formula & symmetry & case & theory & remark & result & expt. \\
\hline
In3Ga5P2As6 & No. 160 & - & PET-OMAD-S (machine-learned potential) & without LO-TO splitting & maximum zone-center phonon frequency (no LO-TO splitting) 348 cm⁻¹ & - \\
Y3Au3Ag3Al2Ga & No. 44 & - & MS-PBEl & - & average volume per atom 19.6 A^3/atom & - \\
titanium zinc carbide Ti2Zn2C & No. 166 & - & HSE12s+SOC & - & density of states N(E) averaged over approximately EF ± 0.2 eV 0.337 states/eV per atom & - \\
Al4PtNi intermetallic & No. 65 & - & r²SCAN & - & formation enthalpy -0.53 eV per atom & - \\
V6Mo3MnCr2 intermetallic & No. 65 & - & PBEsol & - & average volume per atom 12.9 A^3/atom & - \\
Ti4PtLi intermetallic & No. 123 & - & HSE06 & doubtful: it relaxed to a cell whose proportions differ from the given one's by over 8% & density of states N(E) averaged over approximately EF ± 0.2 eV 0.345 states/eV per atom & - \\
beryllium magnesium oxide BeMg3O4 & No. 121 & - & MS-PBEl & - & formation enthalpy -2.56 eV per atom & - \\
RbLiGeF6 & No. 149 & sheared by +2.4% between the [0001] and [1-100] axes & HSE06+BSE & - & binding energy Eb of the lowest-energy direct exciton 3.099 eV; lowest optically allowed excitonic transition energy 6.540 eV; 589 nm refractive index with excitonic contributions included 1.439 & - \\
indium aluminum phosphide InAl5P6 & No. 146 & - & PET-OMat-S (machine-learned potential) & - & formation enthalpy -0.56 eV per atom & - \\
In3GaP3As & No. 6 & -0.75% isotropic strain within the (001) plane & HSE06 & - & average volume per atom 24.7 A^3/atom & - \\
Zr4N3O & No. 65 & - & HSE06 & - & calculated E_gap 0.00 eV & - \\
TaSi5C4Ge2 & P3m1 & - & r²SCAN & - & density of states N(E) averaged over approximately EF ± 0.4 eV 0.257 states/eV per atom & - \\
CdGa2Se4 & P-42m & - & HSE06 & - & lowest ω_opt(Γ) (< 0 if imaginary) 61.16 cm⁻¹ & - \\
GaSbO3 & R3m & - & MACE-MPA-0 (machine-learned potential) & without LO-TO splitting & maximum zone-center phonon frequency (no LO-TO splitting) 642 cm⁻¹ & - \\
Pd3In intermetallic & No. 221 & -0.8% [110] uniaxial strain & PBEsol & without LO-TO splitting & maximum zone-center phonon frequency (no LO-TO splitting) 207 cm⁻¹ & - \\
KInP2S6 & No. 44 & - & PBEsol & - & formation enthalpy -0.48 eV per atom & - \\
Ga2AlNP2 & No. 119 & -1.5% [001] uniaxial strain & PET-OMAD-S+D3(BJ) (machine-learned potential) & - & orientation-averaged phonon thermal conductivity at 300 K 27.87 W/(m·K); lattice thermal conductivity perpendicular to the c axis at 300 K 31.39 W/(m·K); average lattice thermal conductivity of the isotopically pure crystal at 300 K 28.40 W/(m·K) & - \\
ScPO4 & Cmmm & on the lattice of ScSbO4 & HSEsol & - & calculated E_gap 1.69 eV & unstrained ScPO4 (I41/amd): band gap = 7.2 eV \\
Zr2Cu3Ga & R-3m & - & r²SCAN & - & crystal density 7.872 g/cm3; nearest-neighbor distance averaged over all atoms 2.689 Å; cell parameter a 5.101 Å; unit-cell parameter c 12.43 Å; average Zr-site bond length (16 nearest neighbors) 3.019 Å & - \\
C15 TiCr2 & - & +1% axial strain along [111] at fixed cross-section & PBEsol & - & density of states N(E) averaged over approximately EF ± 0.2 eV 0.543 states/eV per atom; E(ε) − E(0) 1.280 meV/atom; σ (uniaxial, tension positive) 3.175 GPa & - \\
L21 Co2FeSi & - & -3.6% [001] uniaxial strain & PBEsol+DMFT & - & maximum dynamically screened moment of a d shell in the paramagnetic state 2.474 μB; max. d-shell μ_inst 2.691 μB & - \\
Fr2AsOCl4F & No. 107 & -2.4% axial strain along [001] at fixed cross-section & PBEsol & - & E(ε) − E(0) 1.409 meV/atom; σ (uniaxial, tension positive) -0.679 GPa & - \\
TaCuAl2 intermetallic & No. 123 & - & LAK & - & average volume per atom 15.1 A^3/atom & - \\
potassium rhodium fluoride KRhF6 & No. 148 & under an applied pressure of 5 GPa & LDA & - & density of states N(E) averaged over approximately EF ± 0.2 eV 0.704 states/eV per atom; spin polarization near the Fermi level -98.21 %; highest spin magnetic moment among all atomic sites 1.090 μB & - \\
GeS2 & No. 152 & +0.75% isotropic strain within the (0001) plane & HISS & - & calculated Eg (direct) 3.674 eV; E(ε) − E(0) 0.526 meV/atom; mean biaxial stress (tension positive) 0.488 GPa & - \\
CaIrSn & P4/nmm & -1.5% biaxial strain in the (001) plane & HSE06 & - & lowest ω_opt(Γ) (< 0 if imaginary) 94.29 cm⁻¹ & - \\
lanthanum sulfide La2S3 & No. 167 & - & r²SCAN & without LO-TO splitting & maximum zone-center phonon frequency (no LO-TO splitting) 296 cm⁻¹ & - \\
ordered CdS0.6Te0.4 & No. 119 & - & PET-MAD-S 1.6 (machine-learned potential) & - & formation enthalpy -0.70 eV per atom & - \\
Pb2CdO2I2 & No. 12 & - & LDA & - & bulk modulus K 35 GPa & - \\
wurtzite GaP & No. 186 & under an applied pressure of 2 GPa & PBEsol & - & average volume per atom 19.6 A^3/atom & GaP (F-43m) at ambient pressure: volume = 20.24 Å³/atom (diffraction) \\
BaPt4In intermetallic & No. 216 & - & HSE06 & - & calculated E_gap 0.00 eV & - \\
Sc3CoIn2 intermetallic & No. 123 & +2.4% isotropic strain within the (110) plane & HSE06 & - & magnetic moment per atom 0.11 μ_B/atom & - \\